C substituting for As in Ba2MgAs2 (space group Ibam) (1 in 12) was studied in DFT-r2SCAN, where its lattice constant a equals 7.158 Å, its cell parameter along the b axis equals 13.28 Å, its c equals 6.605 Å, its ⟨d⟩ from the doped site to its 2 NNs equals 2.327 Å and its volume change per atom equals -2.389 %. The Mg_Ni defect (site 1 of 2) in SrNi₄O₈ (space group #166) (x_Mg = 25%) was studied in DFT-PBEsol, where its lattice constant a equals 5.682 Å, its c equals 17.75 Å, its ⟨d⟩ from the doped site to its 6 NNs equals 2.011 Å and its volume change per atom equals 2.111 %. Within DFT-r2SCAN, SrCa₈Pd₆ (space group #148) is found to have a lattice constant a of 8.695 Å, a c of 18.24 Å, a density ρ of 4.366 g/cc, a mean nearest-neighbor separation of 3.000 Å and a closest atom–atom distance of 2.988 Å. Bismuth on the aluminum site in 2H Cu₃Al martensite (1 of 8 replaced) was studied in DFT-r2SCAN, where its lattice constant a equals 4.227 Å, its cell parameter along the b axis equals 5.223 Å, its c equals 4.526 Å, its ⟨d⟩ from the doped site to its 12 NNs equals 2.720 Å and its volume change per atom equals 3.680 %. Within DFT-r2SCAN, Ta substituting for Zr in ZrPdSi (space group Pnma) (1 in 8) is found to have a lattice constant a of 6.593 Å, a cell parameter along the b axis of 3.888 Å, a c of 7.583 Å, a ⟨d⟩ from the doped site to its 15 NNs of 3.028 Å and a volume change per atom of -1.289 %. rock salt HfC was studied in DFT-r2SCAN, where its lattice constant a equals 4.641 Å. In the lab, it shows a = 4.628 Å (B1). Within DFT-r2SCAN, TaNiGe (space group #189) is found to have a lattice constant a of 6.261 Å and a c of 3.727 Å. Within DFT-r2SCAN, the Ti_Al defect in NbRu₂Al (space group #225) (sublattice concentration 1/8) is found to have a lattice constant a of 6.165 Å, a ⟨d⟩ from the doped site to its 8 NNs of 2.655 Å and a volume change per atom of 0.419 %. Within r2SCAN+D3(BJ), the Sn_Bi defect (next to 3 Se and 3 Te) in BiSbSeTe₂ (space group #8) (sublattice concentration 1/6) is found to have a lattice constant a of 7.350 Å, a cell parameter along the b axis of 4.242 Å, a c of 20.27 Å, a ⟨d⟩ from the doped site to its 6 NNs of 2.990 Å and a volume change per atom of -1.092 %. Within DFT-r2SCAN, the Si_Al defect in Zr₂InAl (space group #139) (sublattice concentration 1/8) is found to have a lattice constant a of 4.358 Å, a c of 8.638 Å, a ⟨d⟩ from the doped site to its 12 NNs of 3.065 Å and a volume change per atom of -0.501 %. Within DFT-r2SCAN, La8SiBi5 (space group I-4) is found to have a lattice constant a of 9.762 Å and a c of 9.860 Å. Ta substituting for Mo in ZrMo2O8 (space group C2/c) (1 in 8) was studied in DFT-r2SCAN, where its lattice constant a equals 11.60 Å, its cell parameter along the b axis equals 7.801 Å, its c equals 7.510 Å, its ⟨d⟩ from the doped site to its 5 NNs equals 1.954 Å and its volume change per atom equals -0.275 %. The Au_Zn defect in kesterite Cu₂ZnGeS₄ (sublattice concentration 1/4) was studied in DFT-r2SCAN, where its lattice constant a equals 5.304 Å, its c equals 10.64 Å, its ⟨d⟩ from the doped site to its 4 NNs equals 2.444 Å and its volume change per atom equals 0.942 %. The Mg_In defect (site 2 of 2) in In₃Ga₂AlAs₆ (space group #3) (sublattice concentration 1/6) was studied in DFT-r2SCAN, where its lattice constant a equals 5.816 Å, its cell parameter along the b axis equals 5.965 Å, its c equals 9.262 Å, its ⟨d⟩ from the doped site to its 4 NNs equals 2.572 Å and its volume change per atom equals -0.643 %. Within DFT-r2SCAN, Ti₅Mn₄Ru (space group #123) (remark: doubtful) is found to have a lattice constant a of 3.031 Å, a c of 15.14 Å, a density ρ of 6.691 g/cc, a mean nearest-neighbor separation of 2.614 Å and a mean interatomic distance between ruthenium and its 8 nearest neighbouring atoms of 2.640 Å. Within DFT-r2SCAN, TiRhCoZn (space group #216) is found to have a lattice constant a of 5.911 Å, a density ρ of 8.845 g/cc, a mean nearest-neighbor separation of 2.560 Å and a closest atom–atom distance of 2.560 Å. Within DFT-r2SCAN, the Sr_Ba defect in BaMgAu (space group #187) (sublattice concentration 1/8) is found to have a lattice constant a of 4.759 Å, a c of 4.751 Å, a ⟨d⟩ from the doped site to its 12 NNs of 3.581 Å and a volume change per atom of -1.477 %. HfTaNb₂S₈ (space group #12) was studied in r2SCAN+D3(BJ), where its lattice constant a equals 13.14 Å, its cell parameter along the b axis equals 3.428 Å, its c equals 11.88 Å, its density ρ equals 5.554 g/cc, its mean nearest-neighbor separation equals 2.466 Å and its lattice angle β of the conventional cell equals 116.4 degrees. Cl substituting for Se in RbAg3Se2 (space group P-3m1) (1 in 12) was studied in DFT-HSE06, where its lattice constant a equals 5.957 Å, its c equals 6.591 Å, its ⟨d⟩ from the doped site to its 3 NNs equals 2.873 Å and its volume change per atom equals 0.436 %. Within DFT-r2SCAN, Ba₄AgZn (space group #123) is found to have a lattice constant a of 4.147 Å and a c of 15.24 Å. Within DFT-r2SCAN, the Ru_Ta defect in LiBa₃Ta₂O₉ (space group #164) (sublattice concentration 1/6) is found to have a lattice constant a of 5.790 Å, a c of 7.171 Å, a ⟨d⟩ from the doped site to its 6 NNs of 1.871 Å and a volume change per atom of -0.922 %. Within DFT-PBEsol, a (110) film of NbRh₂Al₃ (with a thickness of about 8 Å, orientation given in the ordered crystal's own axes) is found to have a lattice constant a of 4.156 Å, a cell parameter along the b axis of 9.874 Å, a mean nearest-neighbor separation of 2.552 Å and a thickness between the outermost atoms of 6.470 Å. Within DFT-PBEsol, the Fe_Cu defect (next to 8 Al, 4 Cu and 2 Ni) in PtNi₂Cu₃Al₆ (space group #42) (sublattice concentration 1/6) is found to have a lattice constant a of 5.879 Å, a cell parameter along the b axis of 5.886 Å, a c of 17.52 Å, a ⟨d⟩ from the doped site to its 14 NNs of 2.683 Å and a volume change per atom of -0.892 %. The Zr_Ti defect (3-fold site) in Ti₂Mo₂S₇Te (space group #156) (sublattice concentration 1/8) was studied in r2SCAN+D3(BJ), where its lattice constant a equals 3.262 Å, its c equals 25.22 Å, its ⟨d⟩ from the doped site to its 3 NNs equals 2.445 Å and its volume change per atom equals 0.791 %. Ca₂Cu₃Ge (space group #194) was studied in DFT-r2SCAN, where its lattice constant a equals 5.334 Å and its c equals 8.468 Å. LuCuZnAs2 (space group P3m1) was studied in DFT-r2SCAN, where its lattice constant a equals 4.053 Å and its c equals 6.645 Å. Within DFT-HSE06, Sr₂CaWO₆ (space group #14) is found to have a lattice constant a of 5.752 Å, a cell parameter along the b axis of 5.878 Å and a c of 9.992 Å. As measured, Sr2CaWO6 (P21/c) has a = 5.77, b = 5.854 Å (powder X-ray diffraction, on the paper's own axes). Within DFT-r2SCAN, KLiPdCl6 (space group P312) is found to have a lattice constant a of 6.326 Å, a c of 6.947 Å, a density ρ of 2.519 g/cc, a mean nearest-neighbor separation of 2.443 Å and a closest atom–atom distance of 2.333 Å. SrMg₅Y₄ (space group #123) was studied in DFT-r2SCAN, where its lattice constant a equals 3.870 Å and its c equals 19.60 Å. Ge₆STe₅ (space group #6) was studied in DFT-r2SCAN, where its lattice constant a equals 4.404 Å, its cell parameter along the b axis equals 4.123 Å and its c equals 18.11 Å. Within DFT-PBEsol, the W_In defect (6-fold site) in In₃S₄ (space group #141) (sublattice concentration 1/12) is found to have a lattice constant a of 7.698 Å, a c of 10.95 Å, a ⟨d⟩ from the doped site to its 6 NNs of 2.399 Å and a volume change per atom of -2.108 %. Within DFT-HSE06, the As_S defect (site 2 of 2) in Na₃BS₃ (space group #15) (sublattice concentration 1/12) is found to have a lattice constant a of 11.92 Å, a cell parameter along the b axis of 6.677 Å, a c of 8.566 Å, a mean dopant–nearest-neighbour distance of 1.980 Å and a volume change per atom of 2.209 %.